| formula | symmetry | system | theory | calculated bandgap [eV] | experiment |
|---|---|---|---|---|---|
| Ba2Mg2Sb2O | I4/mmm | - | r2SCAN | 0.34 | - |
| AgAuCl₄ | C2/m, monoclinic | ε_[001] = +1.5%, uniaxial | GW (G0W0 from PBE) | 2.58 | - |
| gamma-Ti₃O₅ | C2/c, monoclinic | +4.5% [010]/[100] shear strain | PBEsol | 0.00 | unstrained Ti3O5 (C2/m): band gap 0.14 eV |
| AsVO₄ | I4₁/a, tetragonal | - | r2SCAN | 1.37 | - |
| Zr4O2SbS | P-6m2 | +0.75% shear strain between [0001] and [1-100] | r²SCAN+SOC | 0.00 | - |
| Fe5Al3 | Cmmm | -0.75% uniaxial strain along [001] | HISS | 0.00 | - |
| C₁₄H₃₀Cl₂N₄O₈ | P1, triclinic | - | PBEsol+D3(BJ) | 4.80 | - |
| B20 NiSi | P2₁3, cubic | +4.5% [001]/[110] shear strain | HSE06 | 0.00 | unstrained NiSi (Pnma): band gap 0 eV (metallic, no gap) |
| Mg₂Pt₄B | Cmmm, orthorhombic | 9 GPa | HSE06 | 0.00 | - |
| Mn₁₃Fe₃ | Amm2, orthorhombic | +2.4% equibiaxial strain in (100), other strain components zero | HSE06 | 0.00 | - |
| Ca₃Sc₃Sn₂TaO₁₄ | P321, trigonal | 12 GPa | PBEsol | 3.05 | - |
| Y₂ScGaN₄ | C2, monoclinic | - | MN15 | 3.08 | - |